According to HSE06@PBE, tetragonal SiS$_{2}$ (I$\bar{4}$2d) (ε$_{biax}$ = -1.5% in the (001) plane) has a calculated E$_{g}$ of 3.90 eV. Experimentally, unstrained Mo0.5Ru0.5 (alloy) has a band gap of 0 eV (a metal, no gap). At the DFT (PBE) level, Mo1 Ru1 (R$\bar{3}$m) (lattice fixed to that of RuNi) shows a calculated E$_{g}$ of 0.00 eV. At the GW (G0W0 from PBEsol) level, HfNiSi (F-43m) shows a calculated E$_{g}$ of 1.27 eV. In the lab, unstrained MgF2 (P42/mnm) shows a band gap of 12.2 eV. At the hybrid DFT (HSE06) level, rutile MgF$_{2}$ (uniaxial strain ∥ [001]: +2%, transverse dimensions constant) shows a calculated E$_{g}$ of 9.16 eV. In the lab, unstrained Mg1 O1 (rock salt, Fm-3m) shows a band gap of 7.83 eV. According to DFT-LDA, Mg1 O1 (+6.75% shear, axes [001] and [110]) has a calculated E$_{g}$ of 4.32 eV. In experiments on unstrained SiC (3C, F-43m), the band gap is 2.39 eV. According to DFT (PBEsol), 3C-SiC (F-43m) (+1.8% shear strain between [001] and [110]) has a calculated E$_{g}$ of 1.13 eV. According to hybrid DFT (HSE06), cubic perovskite CsCaF3 (Pm-3m) (at 2 GPa) has a calculated E$_{g}$ of 9.51 eV. At the GLLB-SC level, Bi2 Ca1 Mg2 (P$\bar{3}$m1) shows a calculated E$_{g}$ of 1.44 eV.